Simulation summary

With r2SCAN+U, we obtain for MgV4O10·4H2O in P-1, no. 2 a volume of 10.9 Å³/atom.
Calculations on the (10-10) surface of Mg2InN in P63/mmc (ending in In (out of Mg2In) over 2 Mg (out of Mg2In) and 2 N) with r²SCAN yield a workfunction of 3.51 eV.
With r2SCAN with HSE06 band edges, we obtain for a native Si interstitial (Si(i)) in Si2(CN2)N2 in Aea2, no. 41 (remark: further charges may be stable) a transition level ε(−/2−) measured from the VBM of 4.58 eV and a transition level ε(−/2−) measured down from the CBM of 1.19 eV.
Calculations on the (110) surface of ZnBeGe2N4 in I-4, no. 82 (ZnGeN2 termination above N, from the bulk band edges) with HSE06 yield an ionization potential (IP) of 6.43 eV.
Calculations on a disordered solid solution of Gd2Si0.625Ge0.375O5 in P21/c, no. 14 with r²SCAN yield a mean Si–O NN distance of 1.63 Å and a mean Ge–O NN distance of 1.75 Å.
With r²SCAN, we obtain for the (121) surface of SrAu2O4 in I41/a, no. 88 (a half-occupied layer of Au termination above O) a workfunction of 5.56 eV.
With HSE06, we obtain for a disordered solid solution of Ga0.489Al0.511Sb in F-43m, no. 216 a calculated electronic band gap of 1.42 eV.
With r²SCAN, we obtain for rhombohedral LaNiO3 a calculated electronic band gap of 0.00 eV. Experimentally, it has a band gap of 0 eV (a metal, no gap).
With r²SCAN, we obtain for the (100) surface of ScCo2CP in Cmcm (ending in ScCo2CP over ScCo2CP) an outward displacement of the outermost C atoms relative to the slab centre of 0.15 Å, an outward displacement of the outermost Co atoms relative to the slab centre of -0.11 Å, an outward displacement of the outermost P atoms relative to the slab centre of 0.05 Å and an outward displacement of the outermost Sc atoms relative to the slab centre of -0.29 Å.
With r2SCAN+U, we obtain for orthorhombic PrMnO3 a volume of 12.2 Å³/atom. When it is measured, the volume is 12.15 Å³/atom (diffraction).
With r2SCAN with HSE06 band edges, we obtain for interstitial Zn in Cs3ZnH5 in I4/mcm (remark: further charges may be stable) an unpaired-electron count n_unp at a net charge of +2 of 0.00, an unpaired-electron count n_unp at a net charge of 0 of 0.00 and an unpaired-electron count n_unp at a net charge of -1 of 1.
Calculations on HfZr2Se6 in P-31m, no. 162 with r2SCAN+rVV10 yield a ΔH_f of -1.56 eV/atom.